According to DFT-PBEsol, Pd2Ni (I4/mmm) has a v_L (polycrystal) of 5.218 km/s, a shear sound speed (polycrystalline) of 2.593 km/s and an elastic Debye temperature θ_D of 365.8 K.
According to DFT-PBEsol, YSc2Au3 (P4/mmm) has a minimum optical phonon frequency ω_min at the Γ point (imaginary modes negative) of 49.35 1/cm.
According to DFT-HSE06, Au3InSnBi (R3) has a K_0 of 78 GPa.
According to PBEsol+DMFT, A15 V3As (Pm-3n) has a largest paramagnetic-state d-shell local moment at long times of 0.086 μB, a highest instantaneous on-site magnetic moment of the d electrons of 1.856 μB and a quasiparticle mass enhancement of 1.256.
At the PET-MAD-S 1.6 (machine-learned potential) level, InAl3Sb4 (Pmm2) (-1.6% uniaxial strain along [100]) shows a volume per atom of 30.5 A^3/atom.
At the DFT-r2SCAN level, GaAlAsSb (R3m) (+4.5% shear strain between [11-20] and [0001]) shows an average nearest-neighbor distance of 2.519 Å, a shortest center-to-vertex distance in the Sb coordination polyhedron of 2.588 Å and a distance from antimony to the furthest atom in its first coordination sphere of 2.671 Å.
According to MACE-MPA-0 (machine-learned potential), Sn4Se7S (R3m) has a modulus of rigidity (Hill average) of 19.50 GPa, a polycrystalline Young's modulus (Hill) of 49.15 GPa, a highest Gamma-point phonon wavenumber of the calculated cell of 247.9 1/cm, an alloy formation enthalpy from the Fd-3m parent compounds SnS2 and SnSe2 of 2.560 meV/atom, a Voigt-Reuss-Hill Poisson ratio ν_VRH of 0.260 and a v_L (polycrystal) of 3.355 km/s.
According to DFT-r2SCAN, Pb6SnSe7 (R-3m) (remark: doubtful) has an electron band mass of 0.15 m₀.
Experimentally, GaAs (phase not stated) has a band gap of 1.42 eV (approximate, undoped). At the r2SCAN-L level, GaAs (P42/mnm) shows a calculated E_gap of 0.70 eV.
According to DFT (LDA), MgZnSe2 (R-3m) (-3.6% biaxial strain in the (10-10) plane, other dimensions held) has a strain-induced change in total energy of 31.89 meV/atom and a mean in-plane normal stress in the tension-positive convention of -8.132 GPa.
When AlYO3 (orthorhombic distorted perovskite (Pbnm), Pnma) is measured, the electronic permittivity is 3.625 (single crystal, along b, 300 K, spectroscopic ellipsometry). When AlYO3 (perovskite) is measured, the refractive index is 1.94 (emission peak 347 nm). According to N12, AlYO3 (P2_1/m) has an average electronic part of the relative permittivity of 3.482 and an orientationally averaged refractive index in the long-wavelength limit of 1.866.
According to rMS-RPBEl, BaWS4 (I4_1/a) has an electron band mass of 1.07 m₀.
According to DFT (LDA), Al3As2Sb (P3m1) has an electron band mass of 0.32 m₀.
In the lab, unstrained CuInSe2 (chalcopyrite, I-42d) shows a band gap of 1.04 eV (300 K). According to DFT-HSE06, CuAu-ordered CuInSe2 (-1.5% biaxial strain in the (001) plane) has a calculated minimum direct band gap of 0.737 eV.
Experiment gives unstrained ZnGeAs2 (I-42d) a highest zone-centre phonon of 276 cm⁻¹ (room-temperature micro-Raman). At the PET-OMat-S (machine-learned potential) level, chalcopyrite ZnGeAs2 (I-42d) (+2.4% biaxial strain in the (110) plane) (remark: without LO-TO splitting) shows an ω_max(Γ) of 251 1/cm.
At the DFT-HSE06 level, FrMnBr2Cl (Cmcm) (remark: not the ground state) shows a calculated E_gap of 4.02 eV.